When CaMgAg2Au3 [C2, #5] is calculated with r2SCAN+D3(BJ)-ATM+SOC, the atomic volume is 19.1 Å³/atom.
We ran DFT-PBEsol on a Cu substitutional on Ag (Cu_Ag) in K2AuAgO4 [Pm, #6] (substituted fraction x = 1/4) and found that its energy of substitution is -1.14 eV.
We ran HISS on the (110) surface of Mo8Ru [I4/mmm] (6.6 Å film) and found that its electron work function is 4.89 eV.
We ran PET-OMat-S (machine-learned potential) on a Fe substitutional on Ni (Fe_Ni) in Nb4NiInC2 [P-6m2, #187] (substituted fraction x = 1/4) and found that its energy of substitution is 0.51 eV.
When neutral interstitial H (H_i) in Ta2V2CN3 [P3m1, #156] (32-atom supercell, referenced to the pure elements) is calculated with DFT (r2SCAN), the defect formation enthalpy ΔHf is -0.31 eV.
We ran rev-vdW-DF2 on a neutral S vacancy (next to 3 Zr) in Hf2ZrS2Se4 [P3m1] (36-atom cell) (remark: doubtful: the moment doesn't fit the electron count, so bands are partly filled on this k-mesh) and found that its theoretical ε(lowest unoccupied) − ε(highest occupied) is 0.000 eV.
We ran HSE03 on the (001) surface plane of VSiO3 [C2/c, #15] (thickness t = 9.9 Å) (remark: not the ground state) and found that its maximum site-projected spin moment is 2.404 μB.
We ran PET-OMat-S (machine-learned potential) on Co3NiCu3 [I4mm, #107] and found that its atomic volume is 11.3 Å³/atom.
When a neutral native N interstitial (N_i) in Y3Sc2InN6 [P-3m1, #164] (36-atom supercell, referenced to the pure elements) is calculated with DFT-PBEsol, the defect formation enthalpy ΔHf is 2.29 eV.
We ran DFT (r2SCAN) on a Rh substitutional on Co (Rh_Co) in a sheet of AuCoF6 (substituted fraction x = 1/4) and found that its valence band maximum below the vacuum level is 7.90 eV.
When Ru5PdGa6 [Immm, #71] is calculated with DFT-PBEsol, the bulk modulus is 218 GPa.
We ran r2SCAN+rVV10 on Al2MnWO8 [Cmmm] and found that its atomic volume is 9.5 Å³/atom.
We ran r2SCAN+SOC on the (11-20) surface plane of ordered Mg2IrGe0.5Si0.5 [P-6m2, #187] (thickness t = 10.5 Å) and found that its DOS near EF (about ±0.2 eV) is 0.421 states/eV per atom.
When Ba substituting for Rb (site 1 of 2) in RbCl [R3m] (1 in 14) is calculated with PET-OMat-S (machine-learned potential), the energy of substitution is 0.06 eV.
We ran vdW-DF on the (100) surface plane of Co6Pd [I4/mmm, #139] (thickness t = 3.8 Å) (remark: doubtful: it includes the strain energy of another functional's geometry) and found that its specific surface energy is 2.17 J m⁻².
When FeGe (P213) is measured, the volume is 12.89 Å³/atom (diffraction). We ran DFT-PBEsol on FeGe [Pm-3m, #221] and found that its atomic volume is 11.7 Å³/atom.